At the LDA level, ordered ZnS0.8Se0.2 (space group Immm) shows an energy of formation of -0.61 eV/atom.
According to r2SCAN, Mn2CuAl (space group Pmmm) (remark: doubtful: it includes the strain energy of another functional's geometry) has an energy of formation of -0.11 eV/atom.
According to PW91, ordered FeSe0.5Te0.5 (space group P3m1) (remark: doubtful: it includes the strain energy of another functional's geometry) has an energy of formation of 0.06 eV/atom.
According to PET-MAD-S 1.6+D3(BJ) (machine-learned potential), ZnCaSSe (space group P3m1) has an energy of formation of -1.43 eV/atom.
According to PW91, C2SiN4 (space group Pm) (remark: doubtful: it includes the strain energy of another functional's geometry) has an energy of formation of 0.31 eV/atom.
According to PBE+U, MnCrCu2O4 (space group C2/c) has an energy of formation of -1.50 eV/atom.
According to PBE, ordered Hf0.5Ti0.5O2 (space group P-4m2) (remark: doubtful: it includes the strain energy of another functional's geometry) has an energy of formation of -3.08 eV/atom. As measured, HfTiO4 (orthorhombic alpha-PbO2 type, disordered, Pbcn) has a formation enthalpy of -2034 kJ/mol (powder, 298 K, oxide-melt solution calorimetry with tabulated oxide enthalpies).
According to SevenNet-0 (machine-learned potential), Pb4S2SeTe (space group Pmmm) has an energy of formation of -0.48 eV/atom.
At the PBE level, ε1-Cu3Ge shows an energy of formation of -0.01 eV/atom.
According to PBE, Fe3Lu2Si5 (space group Ibam) has an energy of formation of -0.68 eV/atom.
At the PBEsol level, MgMnF4 (space group Cmmm) shows an energy of formation of -2.91 eV/atom.
At the LAK level, Hf3ZrN4 (space group C2/c) (remark: doubtful: it includes the strain energy of another functional's geometry) shows an energy of formation of -1.80 eV/atom.
At the PET-OMat-S (machine-learned potential) level, Zn3LaC2 (space group P6/mmm) shows an energy of formation of 0.65 eV/atom.
At the PBE+rVV10L level, TaTiC2 (space group P2/m) (remark: doubtful: it includes the strain energy of another functional's geometry) shows an energy of formation of -0.84 eV/atom.
At the PET-OMat-S (machine-learned potential) level, Mo3NbS4Se4 (space group Pm) (remark: doubtful: it includes the strain energy of another functional's geometry) shows an energy of formation of -0.80 eV/atom.
At the RPBE level, Sn2PbAu2In (space group R3m) (remark: doubtful: it includes the strain energy of another functional's geometry) shows an energy of formation of -0.09 eV/atom.
At the PBEsol level, Ga2In2NSb3 (space group R3m) (remark: doubtful: it includes the strain energy of another functional's geometry) shows an energy of formation of 0.23 eV/atom.
According to PBE+U, LiMn2BiO4 (space group P4/nmm) has an energy of formation of -1.80 eV/atom.
At the SCAN level, ScLuTe2 (space group R-3m) (remark: doubtful: it includes the strain energy of another functional's geometry) shows an energy of formation of -1.17 eV/atom.
At the PBE level, Ga3PAsSb (space group P3m1) shows an energy of formation of -0.26 eV/atom.
At the SevenNet-l3i5+D3(BJ) (machine-learned potential) level, Li2TaNbO6 (space group C2) shows an energy of formation of -2.56 eV/atom.
According to SevenNet-0 (machine-learned potential), ordered Ga0.5Al1.5O3 (space group Cm) has an energy of formation of -2.75 eV/atom.
According to PBE, orthorhombic perovskite ZrSrO3 (space group Pnma) (remark: doubtful: it includes the strain energy of another functional's geometry) has an energy of formation of -3.31 eV/atom. Experimentally, it has a formation enthalpy of -1768 kJ/mol (orthorhombic perovskite, powder, 298.15 K, emf third-law analysis combined with binary oxide data).
At the r2SCAN level, CoVSi2 (space group P4/mmm) shows an energy of formation of -0.27 eV/atom.